DFT results

We ran r2SCAN+U on NiCo$_2$SiO$_4$ (Cm) and found that its magnetic moment at the Ni site is 0.89 μB and its magnetic moment at the Co site is 2.37 μB.

When TiMnCoPt (F-43m) is calculated with DFT (r2SCAN), the magnetic moment at the Mn site is 3.90 μB, the magnetic moment at the Co site is 1.72 μB and the magnetic moment at the Pt site is 0.39 μB.

We ran r2SCAN+U on rubidium plutonium ruthenium oxide (RbPuRuO$_6$) (Imma) and found that its magnetic moment at the Pu site is 2.18 μB.

When CrSbI$_6$ (C2) is calculated with r2SCAN+U+rVV10, the magnetic moment at the Cr site is 3.18 μB.

When ordered RbMg$_{0.5}$Hg$_{1.5}$F$_6$ (R-3m) is calculated with DFT (r2SCAN), the magnetic moment at the Hg site is 0.22 μB.

When YMgZr2 (P4mm) is calculated with DFT (r2SCAN), the magnetic moment at the Y site is 0.10 μB.

When Y$_6$MnSn$_2$ intermetallic (P-62m) is calculated with DFT (r2SCAN), the magnetic moment at the Mn site is 4.00 μB and the magnetic moment at the Sn site is 0.05 μB.

When europium yttrium fluoride (EuYF$_5$) (C2/c) is calculated with DFT (r2SCAN), the magnetic moment at the Eu site is 6.80 μB.

When LiCuCrF6 (C2/c) is calculated with r2SCAN+U, the magnetic moment at the Cu site is -0.78 μB and the magnetic moment at the Cr site is 2.35 μB.

We ran DFT (r2SCAN) on Ba2Sr2Ca15 (R-3m) and found that its magnetic moment at the Ba site is 0.07 μB and its magnetic moment at the Sr site is 0.07 μB.

We ran DFT (r2SCAN) on HfCuAg (P4/nmm) and found that its magnetic moment at the Hf site is 0.15 μB.

When Ca2CuF6 (P42/mnm) is calculated with r2SCAN+U, the magnetic moment at the Cu site is 0.83 μB.

When FeCo$_4$Pt$_3$ intermetallic (Immm) is calculated with DFT (r2SCAN), the magnetic moment at the Fe site is 3.34 μB.

When KAmSiSe4 (P21) is calculated with r2SCAN+rVV10, the magnetic moment at the Am site is 6.01 μB.

When RbV(SO4)2 (R-3) is calculated with r2SCAN+U, the magnetic moment at the V site is 1.58 μB.

When UK2Te2Se (C2/m) is calculated with r2SCAN+rVV10, the magnetic moment at the U site is 2.14 μB, the magnetic moment at the Te site is -0.10 μB and the magnetic moment at the Se site is -0.08 μB.

We ran r2SCAN+U on Cu$_5$Cr$_2$O$_2$(PO$_4$)$_4$ (C2/m) and found that its magnetic moment at the Cr site is 2.36 μB.

When AmOBr (P4/nmm) is calculated with DFT (r2SCAN), the magnetic moment at the Am site is 5.43 μB and the magnetic moment at the O site is -0.07 μB.

When Ti2Ni9Ga (P4/mmm) is calculated with DFT (r2SCAN), the magnetic moment at the Ti site is -0.05 μB.

We ran DFT (r2SCAN) on Sc$_2$MnNi$_9$ intermetallic (P4/mmm) and found that its magnetic moment at the Sc site is -0.12 μB and its magnetic moment at the Mn site is 3.62 μB.

When rubidium calcium plutonium oxide (Rb$_4$CaPu$_3$O$_{12}$) (Im-3m) is calculated with DFT (r2SCAN), the magnetic moment at the Pu site is 1.97 μB.

We ran DFT (r2SCAN) on copper zinc chromium selenide (CuZnCr$_4$Se$_8$) (F-43m) and found that its magnetic moment at the Cu site is -0.16 μB and its magnetic moment at the Cr site is 2.90 μB. In the lab, Cu0.5Zn0.5Cr2Se4 (alloy, Fd-3m) shows an ordered moment of 2.49 μB (for Cr, low-temperature neutron diffraction).

When Ba$_2$CaBi$_2$CuF$_{14}$ (C2/c) is calculated with DFT (r2SCAN), the magnetic moment at the Cu site is 0.77 μB.

When copper nickel oxide (CuNiO$_2$) (P6$_3$/mmc) is calculated with r2SCAN+U, the magnetic moment at the Cu site is -0.24 μB, the magnetic moment at the Ni site is 1.36 μB and the magnetic moment at the O site is -0.08 μB.